{"compound": "cubic In1 Ni2", "space_group": "Fd-3m", "method": "DFT-PBEsol", "V/N [Å3/atom]": 13.4, "expt.": "In1 Ni2 (P63/mmc): volume = 12.97 Å³/atom (diffraction)"}
{"compound": "rhombohedral Br6 Ga2 Pb1", "space_group": "R3", "system": "(0001) biaxial strain, ε = -4.5%", "method": "SevenNet-0+D3(BJ) (machine-learned potential)", "V/N [Å3/atom]": 30.6}
{"compound": "tetragonal B1 Ni1 Rh2 Y1", "space_group": "P4/mmm", "system": "+1% [100] uniaxial strain", "method": "DFT-PBEsol", "V/N [Å3/atom]": 13.7}
{"compound": "tetragonal Cd1 Hg2 Te4 Zn1", "space_group": "P-4m2", "system": "(110) biaxial strain, ε = -2%", "method": "DFT-HSE06", "minimum optical phonon frequency ω_min at the Γ point (imaginary modes negative) [cm-1]": 24.72}
{"compound": "tetragonal Ca1 Cd3 La2", "space_group": "P4/mmm", "method": "DFT-HSE06", "K_0 [GPa]": 38}
{"compound": "rhombohedral Al5 Ga2 P7", "space_group": "R3m", "method": "PET-OMat-S+D3(BJ) (machine-learned potential)", "K_0 [GPa]": 86}
{"compound": "rhombohedral Ga2 La1 N5 Sc2", "space_group": "R-3m", "method": "DFT-r2SCAN", "orientationally averaged effective hole mass (harmonic average) [m_e]": 0.752}
{"compound": "trigonal Cs1 La1 O8 Se2", "space_group": "P-3m1", "method": "DFT-PBEsol", "remark": "without LO-TO splitting", "maximum zone-center phonon frequency (no LO-TO splitting) [cm-1]": 945}
{"compound": "zinc blende BeS", "space_group": "F-43m", "system": "-2% [001] uniaxial strain", "method": "PET-OMat-S (machine-learned potential)", "total energy per atom referenced to zero strain [meV atom⁻¹]": 2.146, "uniaxial stress (+ tensile, − compressive) [GPa]": -2.364}
{"compound": "tetragonal Ag1 Br4 Li3", "space_group": "I-42m", "method": "DD-r2SCANH", "calculated energy gap [eV]": 6.29}
{"compound": "orthorhombic Au1 Ir2 Zn3", "space_group": "Cmmm", "method": "DFT-PBEsol", "K_0 [GPa]": 205}
{"compound": "orthorhombic Cu2 Ge1 S3", "space_group": "Imm2", "system": "-1.2% [001] uniaxial strain", "method": "DFT-r2SCAN", "remark": "without LO-TO splitting", "maximum zone-center phonon frequency (no LO-TO splitting) [cm-1]": 397}
{"compound": "rhombohedral ordered Sn0.25Ge0.75", "space_group": "R-3m", "system": "+1% [11-20] uniaxial strain", "method": "DFT-HSE06", "V/N [Å3/atom]": 26.0}
{"compound": "monoclinic Ag1 Br1 H3 N1", "space_group": "P21/m", "method": "DFT-PBEsol", "calculated energy gap [eV]": 2.41}
{"compound": "monoclinic C4 La4 O1 S3", "space_group": "Cm", "method": "DFT-r2SCAN", "formation energy from the elements [eV atom⁻¹]": -1.53}
{"compound": "rhombohedral Nb2 Ru1 Ti2", "space_group": "R-3m", "method": "r2SCAN+SOC", "average DOS within approximately ±0.2 eV of the Fermi level [states/eV per atom]": 1.094}